{"formula": "Mg6S5Se", "sg": "No. 156", "xc": "SCAN", "theoretical electronic band gap [eV]": 3.42}
{"formula": "LiSbZr2O6", "sg": "No. 12", "xc": "GGA-PBEsol", "effective mass of electrons [mₑ]": 0.79}
{"formula": "HfZrTiSe6", "case": "sheet, +1.5% biaxial strain in its plane", "xc": "HSE", "theoretical electronic band gap [eV]": 0.95}
{"formula": "GaTe", "case": "2D slab, using the GaSe cell parameters", "xc": "PBE0@PBE", "VBM depth below vacuum [eV]": 5.12}
{"formula": "V4B6O15", "sg": "No. 146", "xc": "PBE+U", "E_f [eV/atom]": -2.71}
{"formula": "BN", "sg": "No. 216", "case": "under uniaxial strain of -2.4% in the [110] direction", "lab value": "unstrained BN (F-43m): volume = 5.91 Å³/atom (diffraction)", "xc": "r²SCAN", "cell volume per atom [Å3/atom]": 5.8}
{"formula": "Cd3SnSe2Te2", "sg": "No. 99", "xc": "rev-vdW-DF2", "mass per unit volume [g/cc]": 6.821, "⟨d_NN⟩ [angstrom]": 2.882, "unit-cell edge length a [angstrom]": 4.216, "Cd-site bond length averaged over the 3 nearest neighbours [angstrom]": 2.945}
{"formula": "Nb2SnBa3O9", "sg": "No. 164", "xc": "GGA-PBEsol", "unit-cell edge length a [angstrom]": 5.886, "unit cell dimension c [angstrom]": 7.636, "mass per unit volume [g/cc]": 6.237, "⟨d_NN⟩ [angstrom]": 2.170, "shortest O–X distance (X in the first shell) [angstrom]": 1.904, "largest O–ligand distance in the first coordination shell [angstrom]": 2.117}
{"formula": "zincblende Si0.5Ge0.5", "sg": "No. 216", "case": "+0.75% equibiaxial strain in (001)", "lab value": "Si0.5Ge0.5 (diamond-type random alloy, Fd-3m): highest zone-centre phonon = 490 cm⁻¹ (film, 300 K, Raman scattering)", "xc": "GFN1-xTB (tight binding)", "remark": "without LO-TO splitting", "maximum zone-center phonon frequency (no LO-TO splitting) [1/cm]": 328}
{"formula": "Sc2InAl3Cd3O12", "sg": "Cm", "xc": "DFT-LDA", "remark": "doubtful: it includes the strain energy of another functional's geometry", "E_f [eV/atom]": -2.60}
{"formula": "monoclinic HfO2", "case": "-2.25% equibiaxial strain in (001)", "lab value": "unstrained HfO2 (P21/c): band gap = 5.9 eV", "xc": "HSE06@PBE", "theoretical electronic band gap [eV]": 6.05}
{"formula": "MoNi6Si6", "sg": "No. 191", "case": "-1.2% equibiaxial strain in (0001)", "xc": "MACE-MPA-0 (machine-learned potential)", "minimum optical phonon frequency ω_min at the Γ point (imaginary modes negative) [1/cm]": -45.91}
{"formula": "ordered Hf0.25Ti0.75Si0.75Ge0.25", "sg": "No. 6", "case": "+1.6% equibiaxial strain in (010)", "xc": "GGA-PBEsol", "unit-cell edge length a [angstrom]": 5.148, "unit-cell parameter b [angstrom]": 3.638, "unit cell dimension c [angstrom]": 6.717, "mass per unit volume [g/cc]": 6.321, "⟨d_NN⟩ [angstrom]": 2.526, "shortest Hf–X distance (X in the first shell) [angstrom]": 2.629}
{"formula": "perovskite-type NbRbO3", "sg": "No. 38", "lab value": "volume = 13.63 Å³/atom (300 K, diffraction)", "xc": "r²SCAN", "cell volume per atom [Å3/atom]": 14.0}
{"formula": "double perovskite Ba2ScNbO6", "sg": "Fm-3m", "lab value": "Ba2ScNbO6 (phase not stated): static permittivity = 35.7 (ceramic, microwave)", "xc": "GGA-PBE", "static relative permittivity": 64.9}
{"formula": "MgCaNH", "sg": "No. 5", "xc": "GGA-PBEsol", "remark": "doubtful: it includes the strain energy of another functional's geometry", "energy relative to the ordered I-4m2 structure [meV atom⁻¹]": -67.26}
{"formula": "Sn3SiO8", "sg": "Cmmm", "case": "+2% biaxial strain in the (100) plane", "xc": "GLLB-SC", "reciprocal of the direction-averaged inverse hole effective mass [mₑ]": 1.767}
{"formula": "VWSeTe3", "sg": "No. 156", "xc": "DFT-LDA", "density of states within about 0.2 eV of the Fermi energy [states/eV per atom]": 0.351, "spin polarisation near the Fermi level [%]": -39.69, "largest local magnetic moment (spin contribution) [μ_B]": 0.817}
{"formula": "tetragonal InLiO2", "case": "-2.4% equibiaxial strain in (001)", "xc": "PBE+D3(BJ)", "theoretical direct gap E_g,dir [eV]": 2.690}
{"formula": "Ni3Pt", "sg": "No. 12", "case": "NM calculation", "xc": "AM05", "cell volume per atom [Å3/atom]": 11.6}
{"formula": "ordered Hf0.5Ti0.5S2", "sg": "No. 11", "xc": "PBE+U", "theoretical direct gap E_g,dir [eV]": 0.664}
{"formula": "Ta3ZrSi4", "sg": "No. 25", "xc": "PET-OMAD-S (machine-learned potential)", "cell volume per atom [Å3/atom]": 16.2}
{"formula": "CaH2O2", "case": "2D slab", "xc": "HSE", "theoretical electronic band gap [eV]": 5.16}
{"formula": "MnS2", "sg": "Pnnm", "xc": "r²SCAN", "remark": "not the ground state", "total magnetic moment per atom [Bohr magnetons per atom]": 0.33}